DFT results

At the DFT (r2SCAN) level, rhombohedral Mo2CoNiSi2 (R3m, no. 160) shows an atomic volume of 14.1 Å³/atom.
At the DFT (PBEsol) level, rhombohedral La8As5S3 (R-3m, no. 166) shows an atomic volume of 27.0 Å³/atom.
At the DFT (r2SCAN) level, orthorhombic BaS3 (Aea2, no. 41) shows an atomic volume of 28.6 Å³/atom. Experiment gives BaS3 (P21212) a volume of 24.16 Å³/atom (diffraction).
According to DFT (PBEsol), cotunnite-type CaF2 has an atomic volume of 12.2 Å³/atom. Measurements on CaF2 (Fm-3m) find a volume of 13.59 Å³/atom (diffraction).
At the PET-OMat-S (machine-learned potential) level, Ga4Si2SeS (I-4) shows an atomic volume of 23.1 Å³/atom.
At the r2SCAN+D3(BJ) level, rhombohedral TaV3Te8 (R-3m, no. 166) shows an atomic volume of 27.0 Å³/atom.
At the PET-MAD-S 1.6 (machine-learned potential) level, tetragonal CsAuS2 (P4/mbm, no. 127) shows an atomic volume of 29.5 Å³/atom.
At the r2SCAN+rVV10 level, Rb3NbS2Te2 (Fmm2) shows an atomic volume of 37.6 Å³/atom.
At the DFT (PBEsol) level, orthorhombic BaSr2O3 (Immm, no. 71) shows an atomic volume of 18.1 Å³/atom.
At the PET-MAD-S 1.6 (machine-learned potential) level, GeTe (P4/m) shows an atomic volume of 32.6 Å³/atom. In experiments on GeTe (Fm-3m), the volume is 27.27 Å³/atom (diffraction).
According to r2SCAN+rVV10, cubic TiFe2Si (Fm-3m, no. 225) has an atomic volume of 11.2 Å³/atom.
According to DFT (PBEsol), cubic LiTaCoGa (F-43m, no. 216) has an atomic volume of 12.5 Å³/atom.
According to DFT (PBEsol), Au4InSnSb2 (I4/mmm) has an atomic volume of 22.5 Å³/atom.
According to MACE-MPA-0 (machine-learned potential), YLu3Ni16Cd4 (P-43m) has an atomic volume of 14.3 Å³/atom.
At the DFT (r2SCAN) level, double perovskite Ca2AlTaO6 shows an atomic volume of 11.1 Å³/atom.
According to hybrid DFT (HSE06), tetragonal ordered Ba2Ga3Al4Si0.5Ge0.5 (I-42m, no. 121) has an atomic volume of 22.6 Å³/atom.
According to DFT (PBEsol), RuCuPt3Al2 (I4mm) has an atomic volume of 14.2 Å³/atom.
At the DFT (PBEsol) level, orthorhombic Ta2CoIrGe2 (Pmc21, no. 26) shows an atomic volume of 14.5 Å³/atom.
According to r2SCAN+SOC, tetragonal Ta2Al (I41/amd, no. 141) has an atomic volume of 17.1 Å³/atom.
According to PET-OMAD-S+D3(BJ) (machine-learned potential), cubic KAu (Pm-3m, no. 221) has an atomic volume of 26.2 Å³/atom.
According to r2SCAN+rVV10, orthorhombic In2MnTeO8 (Cmmm, no. 65) has an atomic volume of 11.6 Å³/atom.
According to DFT (r2SCAN), Rh2Pd (P-3m1) has an atomic volume of 14.1 Å³/atom.
At the PET-MAD-S 1.6 (machine-learned potential) level, θ-CuGa2 (P4/mmm) shows an atomic volume of 15.2 Å³/atom. Experimentally, it has a volume of 15.59 Å³/atom (diffraction).
According to DFT (r2SCAN), rhombohedral ordered Mg0.25Hg0.75Se0.25Te0.75 (R3m, no. 160) has an atomic volume of 33.6 Å³/atom.
According to DFT (LDA), monoclinic Ba2CN2Br2 (C2/m, no. 12) has an atomic volume of 24.9 Å³/atom.
At the DFT (r2SCAN) level, monoclinic ordered Y2Te0.5S0.5Se2 (Cm, no. 8) shows an atomic volume of 29.3 Å³/atom.
At the r2SCAN+D3(BJ) level, monoclinic Y2OIBr (C2/m, no. 12) shows an atomic volume of 27.4 Å³/atom.
According to AM05, half-Heusler ScRhTe has an atomic volume of 20.1 Å³/atom.
According to MACE-MPA-0 (machine-learned potential), monoclinic CoNiInSb (P21, no. 4) has an atomic volume of 16.2 Å³/atom.
At the DFT (PBEsol) level, CuAg3P4Se4 (Pm) shows an atomic volume of 21.3 Å³/atom.
According to DFT (r2SCAN), tetragonal EuFCl (P4/nmm, no. 129) has an atomic volume of 19.4 Å³/atom.
According to DFT (PBEsol), orthorhombic TlFeBr3 (Pnma, no. 62) has an atomic volume of 26.1 Å³/atom.